NaLiScMnSe4 (P2/m); PBEsol+SOC; total magnetic moment per atom 0.50 Bohr magnetons per atom
NbCrC2 (P4/mmm); r²SCAN; total magnetic moment per atom 0.63 Bohr magnetons per atom
Nb₂Mn₃Ge (R3̄m, #166); BLYP; total magnetic moment per atom 0.53 Bohr magnetons per atom
Ni₂SiO₄ spinel, +1.6% biaxial strain parallel to (110); HSE06; total magnetic moment per atom 0.57 Bohr magnetons per atom
RuRh₄Co₅ (P4/mmm, #123); PBEsol+SOC; total magnetic moment per atom 1.40 Bohr magnetons per atom
Mn2SnS4 (Cmmm), +1.5% shear strain between [010] and [100]; OFR2; total magnetic moment per atom 0.00 Bohr magnetons per atom
L10 IrMn, [001] axis strained uniaxially by +0.75%; HSE06; total magnetic moment per atom 0.00 Bohr magnetons per atom
FeCo₂Ga (Fm3̄m, #225), (001)-plane biaxial strain: +2.4%, cell clamped out of plane; mBEEF; total magnetic moment per atom 1.27 Bohr magnetons per atom [lab value: unstrained FeCo2Ga (Fm-3m): saturation moment per atom 1.26 μB]
Ba2CrSbSO5 (I4mm); HSE06; total magnetic moment per atom 0.30 Bohr magnetons per atom
Cs₂KMoBrF₅ (I4mm, #107), +1.5% biaxial strain parallel to (001); HSE06; total magnetic moment per atom 0.30 Bohr magnetons per atom
Co₂AuSn₂ (P3m1, #156), under 3 GPa; LDA; total magnetic moment per atom 0.05 Bohr magnetons per atom
AgMnInTe3 (P1), +1.5% biaxial strain in the (100) plane; HSE06; total magnetic moment per atom 0.00 Bohr magnetons per atom
Pt₂NiIn (P4/mmm, #123); r²SCAN+SOC; total magnetic moment per atom 0.20 Bohr magnetons per atom
SrRhF6 (R-3), on the lattice of CaRhF6; r²SCAN; total magnetic moment per atom 0.12 Bohr magnetons per atom
VSe2 (R-3m); LDA; total magnetic moment per atom 0.00 Bohr magnetons per atom
Co₄Al₃Si (P4/mmm, #123); HSE06; total magnetic moment per atom 0.29 Bohr magnetons per atom
Cu₂SnSiO₆ (Pmm2, #25), shear strain of +1.5% between the [100] and [010] directions; r²SCAN (remark: not the ground state; doubtful: it relaxed to a cell whose proportions differ from the given one's by over 8%); total magnetic moment per atom 0.20 Bohr magnetons per atom
ScRhNiLi (F4̄3m, #216), in the ScRhNiZn lattice; r²SCAN; total magnetic moment per atom 0.00 Bohr magnetons per atom
LiCo2GaO4 (I-42m); r²SCAN; total magnetic moment per atom 0.00 Bohr magnetons per atom
Fe₅In (P3̄m1, #164); SOGGA11; total magnetic moment per atom 1.98 Bohr magnetons per atom
TiVPd₈ (P4/m, #83); MS-PBEl; total magnetic moment per atom 0.20 Bohr magnetons per atom
Sr₈Co₃Ru (Pm3̄m, #221); PBEsol+SOC (remark: doubtful); total magnetic moment per atom 0.18 Bohr magnetons per atom
TiNb2Mn3 (P4/mmm); optB88-vdW; total magnetic moment per atom 0.00 Bohr magnetons per atom
NiCoSe₂ (R3̄m, #166); PBEsol; total magnetic moment per atom 0.12 Bohr magnetons per atom
MnRh₂Al₃ (P4/mmm, #123), +1.5% biaxial strain parallel to (001); HSE06; total magnetic moment per atom 0.53 Bohr magnetons per atom
Ba2MnZn2As2O2 (I4/mmm); AM05; total magnetic moment per atom 0.53 Bohr magnetons per atom
Mg₅NiO₆ (C2/m, #12); AK13; total magnetic moment per atom 0.17 Bohr magnetons per atom
NiPtO₃ (R3̄, #148); TASK; total magnetic moment per atom 0.00 Bohr magnetons per atom
hexagonal Gd2O3 (P-3m1), +3.38% shear strain between [1-100] and [0001]; TASK; total magnetic moment per atom 2.80 Bohr magnetons per atom
Mn₂VO₄ (C2/m, #12); PBEsol (remark: not the ground state); total magnetic moment per atom 1.57 Bohr magnetons per atom
Ag₂RuBr₆ (R3̄, #148); TM; total magnetic moment per atom 0.22 Bohr magnetons per atom
TaCoIrAl (Pmmm, #47), in the TaRuIrAl lattice; r²SCAN; total magnetic moment per atom 0.38 Bohr magnetons per atom